Computed values

According to DFT (PBEsol), geikielite (MgTiO3) in R-3 (-1.5% uniaxial strain along [0001]) has a volume of 10.1 Å^3/atom. When unstrained MgTiO3 (R-3) is measured, the volume is 10.25 Å³/atom (diffraction).
At the r2SCAN meta-GGA level, Ba₂UP₂O₁₀ in C2/m, #12 shows a volume of 15.7 Å^3/atom. As measured, it has a volume of 15.35 Å³/atom (293 K, diffraction).
According to rev-vdW-DF2, PbAs in C2/m, #12 (uniaxial [001] strain of -1.5%) has a volume of 30.3 Å^3/atom.
According to DFT (PBEsol), ZrTi₆Sn₄ in R3̄m, #166 (biaxial ε∥ = +2%, (0001) plane) has a volume of 19.3 Å^3/atom.